First-principles data

Tl2Ga2Se3S (Aea2) | r2SCAN | elastic shear modulus 10 GPa | Young's modulus (Y) 26 GPa
Hf5Bi2H4 (I4/mmm) | r2SCAN | elastic shear modulus 22 GPa | Young's modulus (Y) 55 GPa
Heusler Ni2HfAl (Fm-3m) | r2SCAN | elastic shear modulus 50 GPa | Young's modulus (Y) 136 GPa
monoclinic lithium thorium hafnium telluride (Li8Th3HfTe12) (C2) | r2SCAN | elastic shear modulus 15 GPa | Young's modulus (Y) 38 GPa
orthorhombic TiTaNbMo2Tc2 (Cmmm) | r2SCAN | elastic shear modulus 119 GPa | Young's modulus (Y) 307 GPa
ThB2C (R-3m) | r2SCAN | elastic shear modulus 131 GPa | Young's modulus (Y) 318 GPa
Re2O7 (P21/c) | r2SCAN | elastic shear modulus 12 GPa | Young's modulus (Y) 29 GPa
cubic nickel gallium germanide (NiGaGe) (F-43m) | r2SCAN | elastic shear modulus 43 GPa | Young's modulus (Y) 116 GPa
rhombohedral W2TeSe3 (R3m) | r2SCAN | elastic shear modulus 23 GPa | Young's modulus (Y) 56 GPa
monoclinic cesium magnesium aluminum telluride (CsMgAlTe3) (C2/c) | r²SCAN+rVV10 | elastic shear modulus 9 GPa | Young's modulus (Y) 25 GPa
tetragonal scandium hafnium nitride (Sc4Hf3N8) (I4/mmm) | r2SCAN | elastic shear modulus 161 GPa | Young's modulus (Y) 385 GPa
tetragonal Zr4TiCN4 (I4/m) | r2SCAN | elastic shear modulus 166 GPa | Young's modulus (Y) 410 GPa [lab value: Zr4TiCN4 (alloy, Fm-3m): Young's modulus 430 GPa (sound velocity)]
trigonal thulium copper zinc oxide (TmCuZn2O4) (P-3m1) | r2SCAN | elastic shear modulus 42 GPa | Young's modulus (Y) 115 GPa
LiNiVO4 (Imma) | r2SCAN | elastic shear modulus 73 GPa | Young's modulus (Y) 187 GPa
Hg3Ga2Sn6I14Br2Cl8 (P-1) | r2SCAN | elastic shear modulus 4 GPa | Young's modulus (Y) 10 GPa
orthorhombic dysprosium aluminum carbide (DyAl3C3) (Pbca) | r²SCAN+rVV10 | elastic shear modulus 149 GPa | Young's modulus (Y) 346 GPa
trigonal magnesium hafnium titanium nitride (MgHf2TiN4) (P3_121) | r2SCAN | elastic shear modulus 185 GPa | Young's modulus (Y) 446 GPa
monoclinic AgCuSiSe3 (Cc) | r²SCAN+rVV10 | elastic shear modulus 21 GPa | Young's modulus (Y) 57 GPa
PtBe3 (I4/mmm) | r2SCAN | elastic shear modulus 86 GPa | Young's modulus (Y) 222 GPa
tetragonal hafnium antimonide (Hf2Sb) (I4/mmm) | r2SCAN | elastic shear modulus 32 GPa | Young's modulus (Y) 88 GPa
Cu3GeTa3O11 (R-3c) | r²SCAN+U | elastic shear modulus 66 GPa | Young's modulus (Y) 180 GPa
orthorhombic ScNiCu2 intermetallic (Pmmn) | r2SCAN | elastic shear modulus 50 GPa | Young's modulus (Y) 134 GPa
Y3Bi13O24 (R3) | r2SCAN | elastic shear modulus 31 GPa | Young's modulus (Y) 77 GPa
cubic potassium yttrium palladium selenide (KYPd6Se8) (Pm-3) | r2SCAN | elastic shear modulus 27 GPa | Young's modulus (Y) 73 GPa